MgCdO2 in R-3m by rev-vdW-DF2 -> calculated minimum direct energy gap 1.820 eV
BaCd2N2 in #164 by HSE06 -> calculated minimum direct energy gap 0.756 eV
TlCu3O2 in #3 by HSE06 -> calculated minimum direct energy gap 1.026 eV
LaYO3 in R-3 by optPBE-vdW -> calculated minimum direct energy gap 4.366 eV
AgInGeO4 in #82 by PBEsol -> calculated minimum direct energy gap 0.692 eV
Sr2AuN in #166, in the unit cell of Ca2AuN by PBEsol (remark: doubtful: the gap is so narrow that the bands may be crossed or inverted) -> calculated minimum direct energy gap 0.198 eV
SrNbNO2 in #99 by TPSSh -> calculated minimum direct energy gap 2.984 eV; vs experiment: SrNbNO2 (perovskite, I4/mcm): band gap 1.8 eV (powder, UV-vis diffuse reflectance spectroscopy)
CaTe in #194 by HSE06 -> calculated minimum direct energy gap 2.901 eV